Calculated properties

- In2GaAl5N8 (space group Cm): GGA-PBEsol lowest optical phonon at the zone centre (negative if imaginary) 89.48 cm⁻¹, mean electronic relative permittivity 5.463, long-wavelength refractive index (mean over directions) 2.337
- Rb4TaNb3N8 (space group P-4): SevenNet-l3i5 (machine-learned potential) volume 20 Å³/atom
- Hf2Pt3Cu3 (space group Pmmm): r²SCAN density 15.44 g/cm³, mean distance to the nearest neighbour 2.749 Å, lattice constant a 3.967 Å, lattice constant b 4.018 Å, lattice constant c 7.644 Å, mean distance from the Cu site to its 12 nearest neighbours 2.781 Å
- LaNiO6Cl (space group P312): HISS (remark: not the ground state) shear modulus (Hill average) 63.29 GPa, Young's modulus (Hill average) 167.7 GPa, elastic constant C11 272.3 GPa, elastic constant C12 139.3 GPa, elastic constant C13 98.89 GPa, elastic constant C33 230.7 GPa
- PbZn4SSe4 (space group I-4m2): GAM energy of formation -0.5 eV/atom
- In3Ga3P5As (space group P3m1), +2% uniaxial strain along [1-100], other dimensions held: GGA-PBEsol energy relative to the unstrained cell 3.453 meV/atom, uniaxial stress, positive in tension 2.456 GPa
- orthorhombic NiGe, +2% biaxial strain parallel to (001): PET-OMAD-S (machine-learned potential) volume 13 Å³/atom; vs experimental value: unstrained NiGe (Pnma): volume 13.40 Å³/atom (diffraction)
- SrPdAs (space group P-6m2): LDA volume 22 Å³/atom
- VTaMoMn (space group P4_2/mmc): OFR2 density of states within about 0.2 eV of the Fermi level 0.694 states/eV per atom
- ZrRuFeSn (space group F-43m): SevenNet-0 (machine-learned potential) volume 16 Å³/atom
- NaAu3ZrTe4 (space group Ima2): HSE theoretical band gap 0.6 eV
- Cu3Mo13 (space group Amm2): r²SCAN lattice constant a 6.308 Å, lattice constant b 8.776 Å, lattice constant c 8.688 Å, density 9.929 g/cm³, mean distance to the nearest neighbour 2.648 Å, shortest distance from Mo to its first shell of neighbours 2.671 Å
- Cd3Zn5Te8 (space group R3m), under 6 GPa: GGA-PBEsol volume 27 Å³/atom
- PdH2 (space group Fm-3m): HISS volume 7 Å³/atom
- SrCaSc4O8 (space group Amm2): HSE theoretical band gap 4.5 eV
- A15 V3Sn (space group Pm-3n): HSE energy of formation -0.2 eV/atom; vs experimental value: formation enthalpy -66.9 kJ/mol (cubic, 298 K)